First-principles data

According to HSE06, LiLuNiSn (space group F-43m) (+2% equibiaxial strain in (001), other strain components zero) has a theoretical band gap of 0.42 eV.

In experiments on unstrained YSi2 (P6/mmm), the volume is 17.71 Å³/atom (diffraction). At the PBEsol level, ThSi2-type YSi2 (space group I41/amd) (+0.5% biaxial strain in the (001) plane) shows a volume of 18.8 Å³/atom.

According to r2SCAN, ZnBiTe (space group Pmn21) (constrained to the NiBiTe lattice) (remark: without LO-TO splitting) has a top optical phonon of 222 cm-1.

At the PBEsol level, MgYCu2 (space group P63/mmc) shows a bulk modulus of 78 GPa.

According to r2SCAN, NbV2Au3 (space group P4/mmm) has a density of 13.66 g/cm³, a mean distance to the nearest neighbour of 2.780 Å, a lattice constant a of 2.780 Å, a lattice constant c of 12.36 Å and a mean distance from the Au site to its 12 nearest neighbours of 2.825 Å.

According to r²SCAN+SOC, Ag4SrP2 (space group R-3m) has a volume of 19.9 Å³/atom.

At the HSE03 level, NbMo (space group Fd-3m) (constrained to the VMo lattice) shows a theoretical band gap of 0.00 eV.

At the r2SCAN level, MoRh2Al (space group P4/mmm) shows a lattice constant a of 2.824 Å, a lattice constant c of 6.949 Å, a density of 9.854 g/cm³ and a mean distance to the nearest neighbour of 2.604 Å.